* Sc3Ru3BP2 in P-62m: WC density of states within about 0.2 eV of the Fermi level 0.222 states/eV per atom
* cubic Zn4TeSe3 in Pm-3m: PBEsol bulk modulus 77 GPa
* triclinic Ca4AsP11 in P1, -1% biaxial strain in the (100) plane: PBEsol energy relative to the unstrained cell 0.935 meV/atom, mean in-plane stress, positive in tension -0.736 GPa
* tetragonal zircon bismuth vanadium tetraoxide, +0.75% biaxial strain in the (001) plane: HSE06 volume 14.4 Å³/atom; vs observed: unstrained BiVO4 (I41/amd): volume = 14.63 Å³/atom (diffraction)
* trigonal Ti6O in P-31m: HSE06 (remark: without LO-TO splitting) highest zone-center phonon frequency 511 cm-1
* monoclinic PtSSe in C2/m, -1.2% biaxial strain in the (100) plane: optPBE-vdW volume 22.3 Å³/atom
* tetragonal Ba2Sr2InGa3Al4 in I4mm, +3% shear strain between [110] and [001]: MACE-MPA-0 (machine-learned potential) lowest optical phonon at the zone centre (negative if imaginary) 57.15 cm⁻¹
* HfTaRh6 in P4/mmm: rev-vdW-DF2 density of states within about 0.2 eV of the Fermi level 0.633 states/eV per atom
* trigonal HfV3S3Se5 in P3m1: r2SCAN+D3(BJ) volume 20.5 Å³/atom
* monoclinic BeCdSe2 in C2: r2SCAN static dielectric constant 9.5
* orthorhombic La2AlGe in Amm2: r2SCAN formation energy -0.74 eV/atom
* monoclinic Mg3CdO2S2 in C2: SevenNet-l3i5+D3(BJ) (machine-learned potential) bulk modulus 73 GPa
* tetragonal In4PbS3 in I4/mmm: PBEsol lowest optical phonon at the zone centre (negative if imaginary) -26.68 cm⁻¹
* hexagonal magnesium boronitride in P63/mmc, -0.5% biaxial strain in the (11-20) plane: r2SCAN volume 12.3 Å³/atom; vs observed: unstrained Mg3BN3 (P63/mmc): volume = 12.46 Å³/atom (diffraction)
* tetragonal HfCoGe2 in P4/nmm, +4.5% biaxial strain in the (110) plane, other dimensions held: PBEsol lowest optical phonon at the zone centre (negative if imaginary) 77.80 cm⁻¹
* monoclinic CdHg2TeSSe in P21: HSE06 calculated band gap 0.63 eV
* orthorhombic ErCoAg in Imma, on the lattice of ErCoZn: HSE06 density of states within about 0.2 eV of the Fermi level 0.491 states/eV per atom, spin polarisation near the Fermi level 4.12 %, largest spin moment on one atom 2.837 μB
* tetragonal SrTiPt2Al in I-4m2: vdW-DF3-opt1 density of states within about 0.2 eV of the Fermi level 1.068 states/eV per atom
* Zn2SnGeAs4 in I-4: LDA volume 23.2 Å³/atom
* triclinic BaPtSe6 in P-1: HSEsol calculated smallest direct gap 1.353 eV
* monoclinic Sc4PAsBi2 in P2/m, +1.8% shear strain between [010] and [001]: r2SCAN density of states within about 0.2 eV of the Fermi level 0.221 states/eV per atom, energy relative to the unstrained cell 1.171 meV/atom, shear stress 0.888 GPa
* trigonal YScZr in P3m1: PBEsol elastic constant C13 28.89 GPa, elastic constant C33 113.2 GPa, elastic constant C44 24.53 GPa, Drude plasma energy (mean over directions) 3.297 eV, Drude plasma energy (in the basal plane) 3.688 eV, Drude plasma energy (along c) 2.325 eV
* trigonal ScAlN2 in P3m1, -2.4% biaxial strain in the (0001) plane, other dimensions held: HSE06+BSE refractive index at 589 nm with excitons 2.496
* CdPt5P in P4/mmm, on the lattice of MgPt5P: HSEsol lowest optical phonon at the zone centre (negative if imaginary) 68.46 cm⁻¹